SCAN run on alamosite (PbSiO3) finished: cell length a = 11.186 Å, b = 7.029 Å, unit-cell parameter c = 12.964 Å, β = 119.61 degrees [expt.: a = 11.195, b = 7.037 Å (single crystal, single-crystal X-ray diffraction, on the paper's own axes)]
optB88-vdW run on Ba2NiWO6 (space group Fm-3m, cubic) finished: cell length a = 8.095 Å [expt.: a = 8.075 Å (polycrystal, powder X-ray diffraction)]
BLYP run on SrHfO3 (space group Pnma) finished: cell length a = 5.900 Å, b = 8.295 Å, unit-cell parameter c = 5.852 Å [expt.: a = 5.765, b = 8.134, c = 5.752 Å (powder, neutron diffraction, on the paper's own axes)]
PBE+D3 run on RbAg2SbS4 (space group P3221, trigonal) finished: cell length a = 6.609 Å, unit-cell parameter c = 16.611 Å [expt.: a = 6.63, c = 16.7 Å (crystal structure determination)]
PBEsol run on fluorite-type AuGa2 finished: cell length a = 6.084 Å [expt.: a = 6.07 Å (fluorite type (C1))]
vdW-DF2 run on wolframite-type NiWO4 finished: cell length a = 4.688 Å, b = 5.830 Å, unit-cell parameter c = 5.050 Å, β = 90.10 degrees [expt.: a = 4.599, b = 5.664 Å (monoclinic wolframite, 300 K, powder XRD, on the paper's own axes)]
AM05 run on LaPO4 (space group P21/c) finished: cell length a = 6.474 Å, b = 7.093 Å, unit-cell parameter c = 8.250 Å, β = 125.96 degrees [expt.: a = 6.839, b = 7.075, c = 6.508 Å (monazite, P21/n setting, powder XRD, on the paper's own axes)]
SCAN run on PbAlO(BO3) (space group Pnma) finished: cell length a = 6.962 Å, b = 5.739 Å, unit-cell parameter c = 8.033 Å [expt.: a = 6.921, b = 5.713, c = 8.021 Å (295 K, powder neutron diffraction, on the paper's own axes)]
revPBE run on CdI2-type VCl2 (space group P-3m1, trigonal) (remark: it relaxed far from the starting structure) finished: cell length a = 3.610 Å, unit-cell parameter c = 8.044 Å [expt.: a = 3.6, c = 5.84 Å (CdI2 type, 298 K)]
r2SCANh run on β-MnB finished: cell length a = 5.560 Å, b = 2.942 Å, unit-cell parameter c = 4.112 Å [expt.: a = 5.539, b = 2.962, c = 4.127 Å (single crystal, 295 K, single-crystal X-ray diffraction, on the paper's own axes)]
vdW-DF3-opt2 run on Ta2NiS5 (space group Cmcm) finished: cell length a = 3.385 Å, b = 12.096 Å, unit-cell parameter c = 15.069 Å [expt.: a = 3.415, b = 12.146, c = 15.097 Å (orthorhombic, earlier experimental structure determination, on the paper's own axes)]
revPBE run on cubic Laves phase LuIr2 finished: cell length a = 7.546 Å [expt.: a = 7.443 Å (diffraction)]
RPBE run on AlCl3 (space group C2/m, monoclinic) finished: cell length a = 6.127 Å, b = 10.611 Å, unit-cell parameter c = 7.490 Å, β = 104.92 degrees [expt.: a = 5.914, b = 10.234, c = 6.148 Å (diffraction structure refinement, on the paper's own axes)]
LAK run on rutile ZnF2 (space group P42/mnm, tetragonal) finished: cell length a = 4.726 Å, unit-cell parameter c = 3.152 Å [expt.: a = 4.715, c = 3.131 Å]
revTPSS run on Nd3Ga3Ge2O10S3 (space group P-62c, hexagonal) finished: cell length a = 10.085 Å, unit-cell parameter c = 7.366 Å [expt.: a = 10.016, c = 7.337 Å (hexagonal, single crystal)]
vdW-DF3-opt2 run on TlAsSe2 (space group P21/c, monoclinic) finished: cell length a = 6.247 Å, b = 23.692 Å, unit-cell parameter c = 12.437 Å, β = 108.26 degrees
BLYP run on Cd2SiO4 (space group Fddd, orthorhombic) finished: cell length a = 6.193 Å, b = 10.187 Å, unit-cell parameter c = 11.987 Å [expt.: a = 6.011 Å (single crystal, single-crystal X-ray diffraction, on the paper's own axes)]
r2SCAN run on alpha-CsCl (space group Pm-3m) finished: cell length a = 4.149 Å [expt.: a = 4.11 Å (CsCl type, 298 K)]
B3LYP run on K2EuGeSe5 (space group P21/c, monoclinic) finished: cell length a = 12.177 Å, b = 10.349 Å, unit-cell parameter c = 9.170 Å, β = 90.92 degrees
BLYP run on Ba4Ga4SnSe12 (space group P-421c, tetragonal) finished: cell length a = 14.272 Å, unit-cell parameter c = 6.703 Å [expt.: a = 13.607, c = 6.51 Å (tetragonal)]
RPBE run on Ag3PO4 (space group P-43n, cubic) finished: cell length a = 6.229 Å [expt.: a = 6.01 Å (H2_1, diffraction)]
HSEsol run on CaTe2O5 (space group P21/c, monoclinic) finished: cell length a = 9.381 Å, b = 5.684 Å, unit-cell parameter c = 10.957 Å, β = 114.69 degrees
HSE06+D3 run on LaVI5O16 (space group P21/c) finished: cell length a = 7.390 Å, b = 17.899 Å, unit-cell parameter c = 12.490 Å, β = 124.19 degrees
LDA run on Ba3Gd2P4S16 (space group Pbcn) finished: cell length a = 18.651 Å, b = 10.063 Å, unit-cell parameter c = 12.379 Å [expt.: a = 19.127, b = 10.28, c = 12.648 Å (293 K, diffraction, on the paper's own axes)]